We ran HSE06 on Hf4TiSe5Te5 (P3m1) (-0.75% uniaxial strain along [1-100]) and found that its theoretical band gap is 0.00 eV.
When Sr3RuS6 (R-3c) is calculated with MS-PBEl (remark: doubtful: the average over energy may be far from the value at the Fermi level itself, and can even change the other way), the density of states within about 0.4 eV of the Fermi energy is 0.654 states/eV per atom.
We ran mBEEF on Mo4AlGeC2 (P-6m2) and found that its density of states within about 0.2 eV of the Fermi energy is 0.526 states/eV per atom.
We ran WC on rhombohedral GeLa2MgO6 (R-3, No. 148) (-3% biaxial strain in the (0001) plane, other dimensions held) and found that its theoretical Eg (direct) is 4.468 eV.
We ran Stillinger-Weber (force field) on orthorhombic Cd3HgS3Se (Amm2, No. 38) and found that its mean atomic volume is 25.6 A^3/atom.
We ran HSE06 on 3R-AgO2Sc and found that its theoretical Eg (direct) is 4.164 eV.
When triclinic F5MgSb (P-1, No. 2) (on the lattice of MgAuF5) is calculated with LDA, the theoretical Eg (direct) is 2.390 eV.
We ran DSH on orthorhombic Mg2N3Nb (Cmce, No. 64) and found that its theoretical Eg (direct) is 2.710 eV.
We ran PBEsol on Cd3Zn3S2Se4 (P3m1) and found that its theoretical Eg (direct) is 0.701 eV.
When orthorhombic GePdTi (Pnma, No. 62) is calculated with r2SCAN, the lattice parameter along the a axis is 6.402 angstrom, the b is 3.845 angstrom, the lattice parameter c is 7.555 angstrom, the ρ is 8.105 g/cc, the average distance from each atom to its closest neighbor is 2.524 angstrom and the shortest Ge nearest-neighbour distance is 2.458 angstrom. In experiments on GePdTi (Pnma), a = 6.371, b = 3.857, c = 7.537 Å (X-ray diffraction, on the paper's own axes).
When cubic FeO3Sr (+1% biaxial strain in the (001) plane) is calculated with PET-OMat-S (machine-learned potential), the mean atomic volume is 12.1 A^3/atom.
We ran optB88-vdW on Ba2MoAgO6 (C2/m) and found that its enthalpy of formation is -2.50 eV/atom.
We ran PBEsol on rhombohedral Co2Si3V (R3m, No. 160) and found that its mean atomic volume is 12.8 A^3/atom.
We ran HSE06+D3(BJ) on Hf2Zr2S5Te3 (Pm) (-2.4% uniaxial strain along [001]) and found that its density of states within about 0.4 eV of the Fermi energy is 0.093 states/eV per atom.
We ran r2SCAN+D3(BJ) on C10H6F6N2O2 (P-1) and found that its lattice parameter along the a axis is 5.082 angstrom, its b is 5.169 angstrom, its lattice parameter c is 9.762 angstrom, its ρ is 1.952 g/cc, its average distance from each atom to its closest neighbor is 1.196 angstrom and its shortest C nearest-neighbour distance is 1.077 angstrom. In experiments on C10H6F6N2O2 (P-1), a = 5.09, b = 5.416, c = 10.141 Å (single crystal, 294 K, single-crystal diffraction, on the paper's own axes).
When cubic CrZn12 (Im-3, No. 204) is calculated with LDA (VWN) (remark: not the ground state), the density of states within about 0.4 eV of the Fermi energy is 0.434 states/eV per atom, the near-EF spin polarization is 0.23 % and the largest local spin magnetic moment μ_spin is 2.255 μB.